DFT results

- orthorhombic perovskite CaRuO3: CHGNet 0.3.0 (machine-learned potential) atomic volume 11.7 A^3/atom [experiment: volume = 11.29 Å³/atom (diffraction)]
- B1 PbTe: DFT-PBEsol atomic volume 33.2 A^3/atom [experiment: volume = 29.18 Å³/atom (diffraction)]
- SnMoTe4 in No. 11: PBE+D3(BJ) atomic volume 26.8 A^3/atom
- Sr2NbInO6 in No. 225: PET-OMat-S+D3(BJ) (machine-learned potential) atomic volume 13.9 A^3/atom [experiment: Sr2NbInO6 (P21/c): volume = 13.36 Å³/atom (diffraction)]
- Li3Ag3H5Br in No. 156: DFT (LDA) atomic volume 11.0 A^3/atom
- β-quartz SiO2, +0.8% biaxial strain in the (10-10) plane: DFT-PBE atomic volume 14.1 A^3/atom [experiment: unstrained SiO2 (P6222): volume = 13.23 Å³/atom (diffraction)]
- ZrTiGe2 in No. 38: DFT-PBEsol atomic volume 17.1 A^3/atom
- MgCu2-type YPt2: RPBE atomic volume 19.3 A^3/atom [experiment: volume = 18.34 Å³/atom (diffraction)]
- WHfS2Se2 in No. 156: PBE+D3(BJ) atomic volume 20.5 A^3/atom
- Cd3Bi2 in No. 224: PET-OMAD-S (machine-learned potential) atomic volume 32.6 A^3/atom
- Hf3TiCN3 in No. 99: MACE-MPA-0 (machine-learned potential) atomic volume 11.4 A^3/atom
- SrHfZn6Ge3 in No. 174: PET-OMat-S (machine-learned potential) atomic volume 18.5 A^3/atom
- AlInGa6Sb6As2 in No. 44: PET-OMat-S+D3(BJ) (machine-learned potential) atomic volume 28.2 A^3/atom
- Zr2FeNi3 in R-3m: optB86b-vdW atomic volume 13.7 A^3/atom
- Sr2HfTiO6 in Pmm2: SevenNet-l3i5 (machine-learned potential) atomic volume 13.4 A^3/atom
- SnZn3O4 in No. 156: DFT-PBEsol atomic volume 13.2 A^3/atom
- Sc2Ni2N3I3 in No. 187: DFT-PBE atomic volume 19.2 A^3/atom
- ZrGe2O6 in No. 21: rigid-ion Morse (force field) atomic volume 20.2 A^3/atom
- CsLiSnN2 in No. 115: DFT-PBEsol atomic volume 19.0 A^3/atom
- IrMoO5 in No. 38, +0.8% biaxial strain in the (001) plane: PET-OMat-S (machine-learned potential) atomic volume 13.6 A^3/atom
- SnO2 in No. 182: DFT-PBEsol atomic volume 24.0 A^3/atom [experiment: SnO2 (P42/mnm): volume = 11.91 Å³/atom (diffraction)]
- PdSi in Pmmn: DFT (LDA) atomic volume 13.7 A^3/atom [experiment: PdSi (Pnma): volume = 14.51 Å³/atom (diffraction)]
- CsO in P-62m: PET-OMat-S (machine-learned potential) atomic volume 26.6 A^3/atom [experiment: CsO (Immm): volume = 26.11 Å³/atom (diffraction)]
- SrLaSn2O6 in No. 155: DFT-PBE atomic volume 14.7 A^3/atom